First-principles data

crystal, space group, case, theory, remark, result, lab value
AlThF7, P21, -, r²SCAN, -, mean atomic volume 14.0 Å³/atom, -
ScMgB, Cmcm, -, r²SCAN, -, ΔH_f -0.40 eV atom⁻¹, -
Mg2Ni6B, Fm-3m, -, PBE, -, mass density 6.56 g/cm3; energy relative to competing phases 0 meV atom⁻¹; cohesive energy per atom 4.47 eV atom⁻¹; electronic density of states at the Fermi level N(E_F) 0.96 per eV per atom, -
GdPt5, F-43m, -, PBE, -, maximum on-site magnetic moment 6.95 μ_B; J_s 0.00 T; magnitude of the spin polarisation of the Fermi-level density of states 0.0 %; energy advantage of parallel spin alignment over the best alternative arrangement 0.0 meV per magnetic atom, -
PbO, Ibam, -, r2SCAN+rVV10, -, mass density 9.61 g/cm3; energy relative to competing phases 7 meV atom⁻¹; cohesive energy per atom 4.24 eV atom⁻¹, "PbO (litharge, P4/nmm): density 9.14 g/cm³; PbO (phase not stated): cohesive energy 662 kJ/mol (heats of formation)"
RbMnO2, I-42d, -, r2SCAN+U, -, mean atomic volume 16.9 Å³/atom, -
CoF4, I4/mmm, -, r2SCAN+U, the magnetic order is undecided, maximum on-site magnetic moment 2.37 μ_B; J_s 0.00 T; magnitude of the spin polarisation of the Fermi-level density of states 0.0 %; energy advantage of parallel spin alignment over the best alternative arrangement -1 meV per magnetic atom, -
ScTiCu2, P4/mmm, -, PBE, -, mass density 5.73 g/cm3; cohesive energy per atom 4.27 eV atom⁻¹; electronic density of states at the Fermi level N(E_F) 0.82 per eV per atom, -
Pb2FeReO6, I4/mmm, -, r2SCAN+U, -, mass density 9.78 g/cm3; energy relative to competing phases 51 meV atom⁻¹; electronic density of states at the Fermi level N(E_F) 0.26 per eV per atom, -
K2NiF5, P4/mmm, "double counting: following, kelvin: 600", PBEsol+DMFT at 600 K with no U on the anions, -, relative DMFT spectral weight of the magnetic ions at the poorer gap edge (taken as 0 for no gap or a gap set by a wide band) 0.0 %, -
Sr2Co2O5, Cmcm, -, r2SCAN+U, -, magnetic moment per atom 0.00 μB/atom, -
Sr3Fe2O4Cl2, I4/mmm, -, r2SCAN+rVV10, -, mass density 4.74 g/cm3; energy relative to competing phases 74 meV atom⁻¹; cohesive energy per atom 5.18 eV atom⁻¹, -
CuTiF6, P-1, -, PBE, -, maximum on-site magnetic moment 0.74 μ_B; J_s 0.00 T; energy advantage of parallel spin alignment over the best alternative arrangement -5 meV per magnetic atom, -
hexagonal tungsten bronze FeF3, -, -, r2SCAN+U, -, ΔH_f -2.62 eV atom⁻¹, "FeF3 (R-3c): formation enthalpy -1045 kJ/mol, or -2.708 eV/atom (298 K)"
NiTeO3, Pnma, -, r2SCAN+rVV10, -, theoretical minimum direct band gap 2.32 eV, -
HoAu2Si2, I4/mmm, -, PBEsol, -, ΔH_f -0.62 eV atom⁻¹, -
LiC3O6(PF6), R-3, -, r²SCAN, -, mass density 2.06 g/cm3; cohesive energy per atom 5.03 eV atom⁻¹, -
Al2VO4, Imma, -, HSE06, -, theoretical minimum direct band gap 2.80 eV; mass density 4.20 g/cm3, -
ZrBr, P3m1, -, r2SCAN+rVV10, -, ΔH_f -1.11 eV atom⁻¹, -
LiBa2Ag3S4, Cm, -, r2SCAN+rVV10, -, magnetic moment per atom 0.00 μB/atom, -
Sr2MgIrO6, I4/m, -, r²SCAN, -, mean atomic volume 12.3 Å³/atom, -
CsO2, Fmmm, -, r2SCAN+U, -, magnetic moment per atom 0.00 μB/atom, -
LiOH, Imm2, -, r2SCAN+rVV10, -, mean atomic volume 7.0 Å³/atom, LiOH (P4/nmm): volume 9.08 Å³/atom (diffraction)
NaBa2O, Cmme, -, PBEsol, -, mass density 3.07 g/cm3; electronic density of states at the Fermi level N(E_F) 0.51 per eV per atom, -
LaAuAs, P4/nmm, -, r²SCAN, -, mass density 9.29 g/cm3; energy relative to competing phases 267 meV atom⁻¹; cohesive energy per atom 4.37 eV atom⁻¹; electronic density of states at the Fermi level N(E_F) 0.80 per eV per atom, -
FeB2O3F2, Cmc21, -, r2SCAN+U, -, maximum on-site magnetic moment 3.44 μ_B; J_s 0.00 T; energy advantage of parallel spin alignment over the best alternative arrangement -1 meV per magnetic atom, -
Li3V6O13, Cm, -, r2SCAN+U, the magnetic order is undecided, magnetic moment per atom 0.32 μB/atom, -
Mo2O5, P21/m, -, r2SCAN+U, -, mean atomic volume 15.5 Å³/atom, -
V2MoO8, Cmm2, -, DD-r2SCANH with spin-orbit coupling, -, theoretical VBM–CBM gap 2.47 eV, -
Ir2SbAsTe2, Pc, -, r²SCAN, -, mass density 10.93 g/cm3; cohesive energy per atom 4.50 eV atom⁻¹, -
Rb2HfAs2, Ibam, -, PBE, -, ΔH_f -0.66 eV atom⁻¹, -
YbAu, Pnma, -, r²SCAN, -, mean atomic volume 24.0 Å³/atom, YbAu (Pm-3m): volume 23.02 Å³/atom (diffraction)